Simulation summary

Task: estimate the PET-OMat-S (machine-learned potential) result for In6S12Se2Te (I4/m).
Answer: volume 26.8 Å³/atom

Q: What does BEEF-vdW give for ordered CsNa0.5Li0.5Te0.5Se0.5 (I212121)?
A: The volume is 36.7 Å³/atom.

Task: estimate the MACE-MPA-0 (machine-learned potential) result for Ag2Au2Mg3 (R-3m).
Answer: volume 18.3 Å³/atom

Task: estimate the r2SCAN result for FePtRh2 (I-4m2).
Answer: volume 13.9 Å³/atom

Q: What does rev-vdW-DF2 give for AlBr2NiTe2 (P-1)?
A: The volume is 25.3 Å³/atom.

Task: estimate the SevenNet-0 (machine-learned potential) result for AlNTi3 (Cmcm).
Answer: volume 14.2 Å³/atom

Task: estimate the r2SCAN result for Pd2Si (Fm-3m).
Answer: volume 15.3 Å³/atom
Experimentally, Pd2Si (P-62m) has a volume of 13.94 Å³/atom (diffraction).

Q: What does SevenNet-l3i5 (machine-learned potential) give for Mg4MnPd5 (P4/mmm) (remark: not the ground state)?
A: The volume is 16.0 Å³/atom.

Task: estimate the r2SCAN result for CuGaBr4 (C2).
Answer: volume 29.8 Å³/atom

Task: estimate the PET-MAD-S 1.6 (machine-learned potential) result for PtSrZn (P4/nmm).
Answer: volume 23.0 Å³/atom

Q: What does PBEsol give for ordered Mg0.5Zn0.5TiO3 (R3)?
A: The volume is 10.2 Å³/atom.

Q: What does PBEsol give for ordered Hf0.75Zr0.25O2 (P-42m)?
A: The volume is 10.9 Å³/atom.

Task: estimate the optPBE-vdW result for CaSiSr (P4/nmm).
Answer: volume 31.3 Å³/atom
In experiments on CaSiSr (Pnma), the volume is 30.63 Å³/atom (diffraction).

Q: What does r2SCAN give for ordered BaSb1.5As0.5P (P1)?
A: The volume is 31.3 Å³/atom.

Q: What does HSE06 give for Fe2Mn (P-3m1) (remark: doubtful)?
A: The volume is 13.8 Å³/atom.

Q: What does PBEsol give for InLi2SbSe4 (I-4m2)?
A: The volume is 21.7 Å³/atom.

Task: estimate the PBEsol result for CuMn2Pd3 (P4/mmm) (remark: not the ground state).
Answer: volume 13.9 Å³/atom

Task: estimate the r2SCAN result for Sr2InAu3Ge4 (P-4m2).
Answer: volume 22.1 Å³/atom

Q: What does r2SCAN give for Ag2CSc2 (R-3m)?
A: The volume is 17.3 Å³/atom.

Q: What does PET-MAD-S 1.6 (machine-learned potential) give for AlBiHf2Pt2 (I-42d)?
A: The volume is 21.1 Å³/atom.

Task: estimate the r²SCAN+D3(BJ)-ATM result for BiSc3Te2 (I4/mmm).
Answer: volume 25.6 Å³/atom

Q: What does PBEsol give for PbSc (Pnma)?
A: The volume is 24.5 Å³/atom.

Task: estimate the HSE06+D3(BJ) result for Zr2TaSeS4Te (Cm).
Answer: volume 21.8 Å³/atom

Q: What does HSE06 give for CuTi2V3 (R-3m)?
A: The volume is 14.2 Å³/atom.